O3Te (C2/m); N12-SX; calculated bandgap 4.2 eV; vs experiment: O3Te (VF3-type rhombohedral (phase I, beta-O3Te), R-3c): band gap 3.25 eV (powder)
PdCu8 (I4/mmm); HISS; calculated bandgap 0.0 eV
LiCaCoH6 (F-43m), (110) surface, 4.7 Å film; r2SCAN; calculated bandgap 2.9 eV
As4CdGa2Si (I-42m); evGW0@r²SCAN; calculated bandgap 1.4 eV
NbS2 (R-3m), two-dimensional structure, thickness of 2 layers; r²SCAN+rVV10; calculated bandgap 0.0 eV; vs experiment: bulk NbS2 (2H, P63/mmc): band gap 0 eV (a metal, no gap)
SiU (Pnma), (0 1 0) slab, 3.5 Å thick film; PBEsol; calculated bandgap 0.0 eV
BaOSb2Sr3 (I4mm), (1 0 0) slab, 7.4 Å thick film; TASK; calculated bandgap 0.0 eV
Nb4Ru (C2/m); WC; calculated bandgap 0.0 eV
Ga8Mg (I4/mmm); HISS; calculated bandgap 0.0 eV
Ge2MnRhSr, (100) thin film, approximately 8 Å thick, with Ti on the outermost Mn sites; HISS; calculated bandgap 0.0 eV
Cl2KTl (R3m), (11-20) slab, 6.5 Å thick film; mBEEF; calculated bandgap 4.2 eV
Ag3La2Mg3Y (Amm2); r2SCAN; calculated bandgap 0.0 eV